First-principles data

Within HSEsol, Ba2SiSe4 in P21/m is found to have a cell volume per atom of 29.5 Å3/atom.
TlNbO<sub>3</sub> in I4<sub>1</sub>md was studied in r2SCAN, where its cell volume per atom equals 15.2 Å3/atom.
K<sub>4</sub>WO<sub>4</sub>Te in Cm was studied in r²SCAN+rVV10, where its cell volume per atom equals 30.0 Å3/atom.
Within r²SCAN+rVV10, ordered Rb<sub>0.2</sub>Li<sub>0.8</sub>Br in P2<sub>1</sub> is found to have a cell volume per atom of 27.9 Å3/atom.
ordered Ba<sub>0.5</sub>Sr<sub>0.5</sub>ZrO<sub>3</sub> in Cmmm was studied in r2SCAN, where its cell volume per atom equals 14.5 Å3/atom.
FePO<sub>4</sub> in C2 was studied in r2SCAN, where its cell volume per atom equals 18.7 Å3/atom. Measurements on FePO4 (P3121) find a volume of 13.66 Å³/atom (293 K, diffraction).
CeCuGa in Pnma was studied in r2SCAN, where its cell volume per atom equals 20.0 Å3/atom.
Fe<sub>2</sub>Ga<sub>5</sub> in P4/mbm was studied in r2SCAN, where its cell volume per atom equals 14.5 Å3/atom.
Within PBE, VWC<sub>2</sub> in P6<sub>3</sub>/mmc is found to have a cell volume per atom of 9.7 Å3/atom.
YZn3 in Pnma was studied in PBE, where its cell volume per atom equals 18.5 Å3/atom. When it is measured, the volume is 18.62 Å³/atom (diffraction).
La<sub>2</sub>CrVO<sub>6</sub> in P2<sub>1</sub>/c was studied in r²SCAN+U, where its cell volume per atom equals 12.0 Å3/atom.
Sr2Ta2Mo2O13 in Fmm2 was studied in r2SCAN, where its cell volume per atom equals 13.2 Å3/atom.